Simulation summary

S2 Se1 in C2 by PBE+D3(BJ) -> bulk elastic modulus 18 GPa
alpha-Sr2VO4 in I4/mmm, (001) surface, 6.3 Å film by r²SCAN -> electronic density of states near the Fermi level (within about 0.2 eV) 0.380 states/eV per atom, spin polarization P close to the Fermi level 92.71 %, maximum spin magnetic moment on a single atom 0.758 Bohr magnetons
InAlBN3 in Cm by MACE-MPA-0 (machine-learned potential) -> formation enthalpy -0.56 eV per atom
Al1 Ga4 N3 P2 in R3m by PBEsol (remark: without LO-TO splitting) -> highest Γ-point phonon frequency 706 cm-1
Au1 Bi1 Pt1 Sn1 in P3m1 by AM05 -> electronic density of states near the Fermi level (within about 0.4 eV) 0.457 states/eV per atom
TiSi in Pnma, Zn substituting for Si, under +2.4% of biaxial strain in the (100) plane, 25% Zn by RPBE -> electronic density of states near the Fermi level (within about 0.4 eV) 0.669 states/eV per atom
Co1 Hf1 Ni1 Si2 (100) surface in I-4m2, 5.6 Å film by PBE -> surface energy γ 2.33 J m⁻²
In2Ga2P3As in Amm2 by r²SCAN -> Debye temperature derived from elastic moduli 341.5 K
Cu3Ti-type Cu3Sn (100) surface, 6.4 Å film by PBEsol -> surface energy γ 1.10 J m⁻²
perovskite BaSnO3 by rigid-ion Morse (force field) -> volume per atom 14.0 Å³ per atom [experimental value: volume 13.87 Å³/atom (diffraction)]
c-BP (110) surface, 9.6 Å film by PBEsol -> valence band maximum below the vacuum level 5.57 eV
CoSi2, (111) film, about 12 Å thick by PBE (remark: doubtful) -> geometric thickness (center to center of the outermost atoms) 10.52 Å
LaIrSi3 in I4mm, (100) surface, 6.4 Å film by RPBE (remark: doubtful: it includes the strain energy of another functional's geometry) -> surface energy γ 1.10 J m⁻²
As1 Br1 Ca2 in P3m1 by PET-OMat-S (machine-learned potential) -> volume per atom 32.2 Å³ per atom
Ge1 Sb2 Te4 in R3m, V_Ge^{0}, 28-atom cell by rev-vdW-DF2 -> mean outward displacement of first-shell atoms from the defect site -0.030 Å, largest host-atom relaxation distance 0.201 Å
O2 Si1, (110)-oriented film, about 12 Å thick, with S for the outermost O by PBE+D3(BJ) -> EA 4.03 eV